First-principles data

Formula	Space group	Case	Theory	Volume [Å³/atom]	experiment
alpha-quartz SiO2	P3_221	at 3 GPa	LDA	11.3	SiO2 (P3221) at ambient pressure: volume = 12.54 Å³/atom (diffraction)
Zr3N4	R-3m	-	r2SCAN+SOC	12.3	Zr3N4 (I-43d): volume = 10.94 Å³/atom (diffraction)
Mg3ZnGe4O12	C2	-	rigid-ion Morse (force field)	11.4	-
MoRhCu	Imm2	-	HSEsol	13.2	-
AcLaLi4K2As4	C2/m	(001) plane strained biaxially by +1%	r2SCAN	25.8	-
PbSn3Hg4S4	P3m1	-	rev-vdW-DF2	28.4	-
Zn3Sc	Pm-3m	-	r2SCAN	16.4	-
InScN2	R3m	-	PBEsol	14.7	-
Hg3MgS2Te2	R3m	(0001) plane strained biaxially by +2%	HSE06	30.8	-
PdV2	P4/nmm	at 2 GPa	PET-OMat-S (machine-learned potential)	13.9	-
TiPH	F-43m	-	PBEsol	13.7	-
Ge7Si5C2	R3m	-	optPBE-vdW	19.4	-
PbZn4GeO8	F-43m	-	r2SCAN	11.3	-
Ga3Cu2La	P6/mmm	(10-10) plane strained biaxially by -0.8%	AM05	16.7	-
Cu4Cs4Te3Se	Cm	uniaxially strained by -4.5% along [100]	PET-OMAD-S (machine-learned potential)	38.4	-
FeMn3Co4	Im-3m	-	MEAM (force field)	11.5	-
PbO	P4_2/mnm	-	r2SCAN+SOC	19.3	PbO (P4/nmm): volume = 19.65 Å³/atom (30 K, diffraction)
SnZnMg4	P4/mmm	-	r2SCAN+SOC	23.9	-
Ti2PtS4Se2	C2/m	-	r2SCAN+D3(BJ)	20.2	-
Cu2ScMg	P4/mmm	-	PBEsol	16.0	-
Al5AgPd4	P4/mmm	-	HSE06	14.7	-
AgTlS	P-6m2	-	MACE-MPA-0 (machine-learned potential)	25.8	-
CdSrO2	P3_121	-	SCAN+rVV10	17.8	-
NbInTlCsTe4	I222	-	PET-OMat-S (machine-learned potential)	41.3	-
Al2IrRh	Fm-3m	-	PBEsol	13.3	-
CaSnS3	R-3c	-	r2SCAN	23.1	-
Ce2O2Te	P-3m1	-	SOGGA	19.9	Ce2O2Te (I4/mmm): volume = 21.57 Å³/atom (diffraction)
Ni2LaCaSi4	Amm2	(100) plane strained biaxially by +3%	PBEsol	17.7	-
AgCuAl2S2Te2	C2	-	HISS	24.2	-
BaPt2As	I-42d	-	r2SCAN	27.6	-
InCdYO4	R3m	-	MACE-MPA-0 (machine-learned potential)	15.7	-
CuAl2Si	P63/mmc	-	PBEsol	15.2	-